First-principles data

crystal	space group	method	mean atomic volume [Å³ per atom]	observed
selenium trioxide	Ama2	r2SCAN+rVV10	14.2	SeO3 (P-421c): volume = 15.32 Å³/atom (diffraction)
Tb$_{11}$Ni$_4$Zn$_9$	Cmmm	r²SCAN	20.9	-
τ-Ni$_{21}$B$_6$Sb$_2$	-	r²SCAN	10.0	volume = 10.22 Å³/atom (diffraction)
Ca$_2$IrO$_5$	Pnma	r2SCAN+rVV10	12.3	-
Pd$_5$P	C2/m	r²SCAN	14.9	-
In$_2$Te	P$\bar{3}$m1	r²SCAN	31.1	-
PbZrO4	P2/c	r2SCANh	13.0	-
Y$_6$MgSi$_2$S$_{14}$	P3	r²SCAN	20.8	-
PtCrO4	Cmmm	r²SCAN	10.2	-
BaAs$_2$	Pc	r²SCAN	30.2	volume = 28.99 Å³/atom (diffraction)
Rb$_2$LiScF$_6$	Fm$\bar{3}$m	r²SCAN	14.3	-
HfTaV$_4$	F$\bar{4}$3m	r²SCAN	15.6	-
LiTlS	P4/nmm	r²SCAN	22.2	-
zinc diselenide	P$\bar{4}$2$_1$m	r2SCAN+rVV10	24.1	-
Ti$_2$MoGe$_2$	P4/mbm	r²SCAN	15.6	-
triiron aluminide	Fm$\bar{3}$m	r²SCAN	12.1	-